Task: estimate the PET-MAD-S 1.6 (machine-learned potential) result for PtTaSi<sub>2</sub> in #31.
Answer: bulk modulus B<sub>0</sub> 162 GPa

Q: What does DFT (PBEsol) give for hexagonal chromium disilicide (at 1.5 gigapascals)?
A: The average volume per atom is 12 Å³ per atom.
As measured, CrSi2 (P6422) at ambient pressure has a volume of 12.02 Å³/atom (diffraction).